Computed values

## TiMnFe4 (F-43m), +2.25% shear strain between [001] and [110]
PBEsol results
net magnetic moment: 1.6 μB/atom

## ScMnNS (P4/mmm, #123)
PBEsol results
longitudinal speed of sound in a polycrystal: 7.160 km/s
transverse speed of sound in a polycrystal: 4.304 km/s
elastic Debye temperature: 602.2 K

## gamma-Ba$_{4}$Ta$_{2}$O$_{9}$ (P6$_{3}$/m, #176), under uniaxial strain of +2.4% in the [1-100] direction, other dimensions fixed
LC-ωPBE results
calculated band gap: 10.9 eV

## C$_{10}$H$_{12}$N$_{2}$O$_{8}$S$_{2}$ (P-1, #2), under an applied pressure of 2 GPa
r2SCAN+D3(BJ) results
volume: 9 Å³/atom
observed: C10H12N2O8S2 (P-1) at ambient pressure: volume 10.53 Å³/atom (diffraction)